First-principles data

V3Cu2 (space group I4/mmm, No. 139), at 6 GPa by r²SCAN => dilatation ΔV/V -2.953 %
wurtzite BN, +1% biaxial strain in the (11-20) plane, other dimensions held by revM11 => computed bandgap 11.9 eV; vs measured: unstrained BN (phase not stated): band gap 6.4 eV (300 K, indirect)
LiLuS2 (space group I4_1/amd, No. 141) by SCAN+rVV10 => electron effective mass m* 0.35 m₀
ordered In0.5Ga0.5N (space group I-42d, No. 122), -1% biaxial strain in the (001) plane by HSE06 => computed minimum direct band gap 1.557 eV; vs measured: In0.5Ga0.5N (alloy, wurtzite, P63mc): band gap 1.75 eV (film, 295 K, optical absorption)
HP-LaPdSn, +4.5% uniaxial strain along [11-20] by r²SCAN => average volume per atom 24 Å3/atom
NaAg2InCl6 (space group R3), -3% biaxial strain in the (0001) plane by MACE-MPA-0 (machine-learned potential) => average volume per atom 25 Å3/atom
CuYTe2 (space group I-42d, No. 122) by LDA => electron effective mass m* 0.94 m₀
zincblende CdS (space group F-43m, No. 216), -1% uniaxial strain along [001] by PBEsol => E_strained − E_unstrained 0.210 meV/atom, uniaxial stress σ (positive in tension) -0.268 GPa
Heusler TiFe2Sn (space group Fm-3m) by LDA => lowest ω_opt(Γ) (< 0 if imaginary) 236.7 1/cm
W2NiPt (space group Pmmm, No. 47) by r2SCAN+rVV10 => electronic density of states near the Fermi level (within about 0.2 eV) 0.707 states/eV per atom, average Fermi velocity 3.866 10⁵ m/s
Nd3SrN (space group Pm-3m) by HISS (remark: doubtful: the cells may be in different spin or electronic states, so their differences needn't come from the stated change) => electronic density of states near the Fermi level (within about 0.2 eV) 0.551 states/eV per atom, spin polarization near the Fermi level 19.36 %, largest local spin magnetic moment μ_spin 3.129 μ_B
WMo2Cr (space group P4/mmm) by HSE06 => electronic density of states near the Fermi level (within about 0.2 eV) 0.315 states/eV per atom, average Fermi velocity 5.174 10⁵ m/s
BaPtSbGe2 (space group Fmm2, No. 42) by PET-OMAD-S (machine-learned potential) => average volume per atom 23 Å3/atom
BaTiMnAs2O (space group Pmmm, No. 47) by PBEsol (remark: doubtful: the cell and its end members may not have kept one structure) => mixing enthalpy with respect to P4/mmm BaTi2As2O and P4/mmm BaMn2As2O -24.95 meV/atom
scheelite CaWO4 by HSE06 => computed bandgap 5.8 eV
CsTlO2 (space group R-3m, No. 166), -2.25% biaxial strain in the (0001) plane by M05 => computed minimum direct band gap 3.719 eV